Compound, Symmetry, System, Theory, Elastic Debye temperature [K], lab value
V4Ni, Fmmm, pressurized to 12 GPa, DFT-PBEsol, 433.5, -
Mo2IrCo, P4/mmm, -, DFT-PBEsol, 474.5, -
TaP, Fm-3m, -, PET-OMat-S (machine-learned potential), 341.4, -
NbNi2Al, P4/mmm, lattice fixed to that of NbPd2Al, DFT (r2SCAN), 373.4, "unstrained NbNi2Al (Fm-3m): Debye temperature 300 K (calorimetric, low-temperature specific heat)"
IrSnSe4, P2/m, -, r2SCAN+D3(BJ), 232.7, -
MgCd5Se2Te4, P3m1, -, GAM, 163.9, -
ZrScAg8, C2/m, -, DFT-PBEsol, 238.8, -
In2Al3As4Sb, Imm2, lattice fixed to that of Ga2Al3As4Sb, DFT-PBEsol, 280.7, -
ordered Hg0.75Zn0.25Se, Amm2, -, SOGGA11, 171.9, -
CsScTe2, P63/mmc, lattice fixed to that of RbScTe2, DFT (r2SCAN), 205.0, -
SrN6, Fddd, -, DFT-PBEsol, 348.8, -
Hf4N2O5, I4cm, -, HISS, 520.2, -